Computed values

Calculations on GaAlN2O8 in C2 (+1.6% biaxial strain in the (001) plane) with SevenNet-0 (machine-learned potential) yield a volume of 11.5 A^3/atom. Calculations on SnC3 in P-6m2 with revPBE+D3(BJ) yield a volume of 14.7 A^3/atom. With vdW-DF-C09, we obtain for indium monophosphide in P4/mmm a volume of 21.7 A^3/atom. When InP (F-43m) is measured, the volume is 25.03 Å³/atom (diffraction). Calculations on ordered TlGaSe0.5Te1.5 in Fmm2 with DFT-LDA yield a volume of 28.0 A^3/atom. With DFT-LDA, we obtain for Hf2CO in R-3m a volume of 11.7 A^3/atom. With TPSS, we obtain for wurtzite ZnO in P63mc a volume of 12.2 A^3/atom. In the lab, ZnO (P63mc) shows a volume of 11.90 Å³/atom (298 K, diffraction). With DFT (PBE), we obtain for Si3Ge2Sn in Imm2 a volume of 24.0 A^3/atom. Calculations on sulphotsumoite (Bi3Te2S) with PET-MAD-S 1.6+D3(BJ) (machine-learned potential) yield a volume of 32.2 A^3/atom.